DFT results

formula; symmetry; system; functional; remark; bulk modulus K [GPa]; experiment
Lu2ScO2; I4/mmm; on the lattice of Lu2BiO2; SevenNet-0 (machine-learned potential); doubtful: a control may not isolate what it is meant to, or may not be quite as described; 31; -
Gd6GeTe3Se2; C2/m; -; r2SCAN meta-GGA; not the ground state; 66; -
Al2Cr2C3; C2/m; -; SevenNet-l3i5 (machine-learned potential); -; 143; -
Au2YMg; P4/mmm; -; PET-OMAD-S (machine-learned potential); -; 82; -
MgSr2O2I2; C2/m; -; DFT (PBEsol); -; 35; -
perovskite MgGeO3; Pnma; -; MACE-MPA-0 (machine-learned potential); -; 189; bulk modulus 229 GPa (perovskite)
Ga4BaO7; Pmn2_1; -; SevenNet-l3i5 (machine-learned potential); -; 35; -
Ca2HfS4; Pbam; -; r2SCAN meta-GGA; -; 64; -
BAl2P2As; P3m1; -; r2SCAN meta-GGA; -; 97; -
GaMo3Nb3Ge; R3; lattice fixed to that of Nb3Mo3SnGe; PET-OMAD-S (machine-learned potential); -; 160; -
InSbS3Se; P1; -; DFT (PBEsol); doubtful: it relaxed to a cell whose proportions differ from the given one's by over 8%; 15; -
L12 AlCu3; -; -; MACE-MPA-0 (machine-learned potential); -; 133; -
molybdenum monocarbide; P-6m2; lattice fixed to that of VC; r2SCAN meta-GGA; -; 564; -
AgGe2P3; Imm2; -; r2SCAN meta-GGA; -; 78; -
Cu8Ge; I4/mmm; -; PET-MAD-S 1.6 (machine-learned potential); -; 127; -
Pd4CoFe; P2_1/m; -; PET-OMat-S (machine-learned potential); -; 106; -
HgZrMg; P4/nmm; -; HSE06 hybrid DFT; -; 67; -
Hf2SiNi4Ge4; Immm; -; DFT (PBEsol); -; 153; -
Nb2ScLaSi2; Ima2; -; SevenNet-0 (machine-learned potential); doubtful: it relaxed to a cell whose proportions differ from the given one's by over 8%; 93; -
AlFeOsTi; F-43m; -; DFT (PBEsol); -; 222; -
indium monophosphide; P6_3/mmc; -; DFT (PBEsol); -; 82; InP (F-43m): bulk modulus 71 GPa (from measured elastic constants)
Mg2GeS4; P-3m1; lattice fixed to that of Mg2SiS4; DFT (PBEsol); -; 62; -
NiLaMg2Ba; P4/mmm; -; SevenNet-l3i5 (machine-learned potential); -; 33; -
ZnCuCsSe2; Cmme; -; DFT (PBEsol); -; 23; -